First-principles data

Crystal & Space group & experiment & Method & Volume per atom [Å^3/atom] \\
\hline
Ba4Zn & Pm-3m & - & r2SCAN & 59.5 \\
Na5CoH8 & Cmmm & - & r2SCAN & 12.9 \\
Ti4Ni3Ru & P4/mmm & - & r2SCAN & 13.7 \\
Na3H5Se4O16 & P-1 & volume = 12.28 Å³/atom (diffraction) & r2SCAN & 12.5 \\
LaCrZr2N4 & Cmcm & - & r2SCAN & 13.1 \\
TaNi9As2 & P4/mmm & - & r2SCAN & 11.5 \\
Mn4AuAlC2 & P-6m2 & - & r2SCAN & 11.8 \\
Pd6ZnSb & P4/mmm & - & r2SCAN & 15.4 \\
Mn6Rh5Au & Immm & - & r2SCAN & 14.4 \\
La3Ta2As2N4 & I4/mmm & - & r2SCAN & 17.8 \\
SrTiGeO5 & C2/c & SrTiGeO5 (P21/c): volume = 12.75 Å³/atom (diffraction) & r2SCAN & 12.8 \\
Nb2Mn3Pt & P6_3/mmc & - & r2SCAN & 15.2 \\